Task: estimate the DFT (r2SCAN) result for La$_{3}$Ga$_{4}$Cl [I4/mcm, tetragonal].
Answer: shear modulus of elasticity 51.0 GPa, elastic modulus 123 GPa, negative ratio of transverse to axial strain 0.20, density 6.33 g/cm³, bulk modulus (K) 68.4 GPa and universal elastic anisotropy index 0.22

Q: What does DFT (r2SCAN) give for Ca$_{3}$Co$_{2}$Ge$_{7}$ [Cmmm, orthorhombic]?
A: The unscreened Drude plasma frequency ħω_p is 3.76 eV, the minimum unscreened ħω_p over polarizations is 2.18 eV, the lowest-energy plasmon is 15.94 eV, the plasmonic quality factor −ε$_{1}$/ε$_{2}$ at 633 nm is 0.01, the solar absorptance of an opaque sample is 41 % and the visible light transmission (VLT) through a 10 nm film is 28 %.

Task: estimate the DFT (r2SCAN) result for SrCa5Cd4 [P4/mmm].
Answer: hyperbolic spectral bandwidth Δ(ħω) 0.00 eV and average interband ε₂ between 800 and 2500 nm 15

Q: What does DFT (r2SCAN) give for ordered Sn$_{0.5}$Ge$_{0.5}$O$_{2}$ [Cmmm, orthorhombic]?
A: The Bader volume averaged over Sn sites is 9.4 Å^3, the Bader volume averaged over Ge sites is 6.4 Å^3 and the Bader volume averaged over O sites is 12.0 Å^3.

Q: What does r2SCAN+rVV10 give for K$_{3}$PaTe$_{8}$ [I$\bar{4}$2m, tetragonal]?
A: The energy above the convex hull is 61 meV/atom, the cohesive energy E$_{c}$ is 3.26 eV/atom, the density is 4.81 g/cm³ and the ΔE$_{f}$ with SOC is -0.798 eV/atom.

Task: estimate the DFT (r2SCAN) result for double perovskite Ba$_{2}$YRuO$_{6}$.
Answer: average Bader charge of Ba 1.58 e, average Bader charge of Y 2.19 e, average Bader charge of Ru 2.15 e and average Bader charge of O -1.25 e

Q: What does r2SCAN+rVV10 give for BaAuTe2 [I-42d]?
A: The first-neighbor distance r(Au–Te) is 2.70 Å and the first-neighbor distance r(Ba–Te) is 3.56 Å.

Task: estimate the DFT (r2SCAN) result for ordered Rb$_{0.5}$Li$_{0.5}$NdMo$_{2}$O$_{8}$ [C2/c, monoclinic].
Answer: average volume per atom 14.1 Å3/atom
In experiments on Rb0.5Li0.5NdMo2O8 (C2/c), the volume is 14.05 Å³/atom (diffraction).

Task: estimate the r2SCAN+rVV10 result for NaGaSn$_{2}$Br$_{6}$ [R3, rhombohedral].
Answer: electron DOS mass m$_{de}$ 4.2 m_e, electron effective density of states (Nc) at 300 K 2.2e+20 per cm³, splitting between the lowest and second-lowest conduction bands 0.00 eV, m$_{h}$* 0.75 m_e, hole DOS effective mass 0.76 m_e and valence-band effective DOS at 300 K 1.6e+19 per cm³

Task: estimate the DFT (r2SCAN) result for ZrPdAl [P6$_{3}$/mmc, hexagonal].
Answer: imaginary dielectric function ε$_{2}$ (interband only) at 3 eV 11 and imaginary dielectric function ε$_{2}$ (interband only) at 5 eV 8.4

Task: estimate the hybrid DFT (HSE06) result for Ni$_{2}$CoPdTe$_{6}$ [R3, rhombohedral].
Answer: calculated E$_{gap}$ 0.00 eV

Task: estimate the r2SCAN+rVV10 shifted to the HSE06 gap result for Sr$_{2}$ZnSbP [P2$_{1}$/m, monoclinic].
Answer: n(589 nm) at 3° from c 3.38, n(589 nm) nearly ⊥ bc 4.11 and refractive index n$_{b}$ at 589 nm 4.57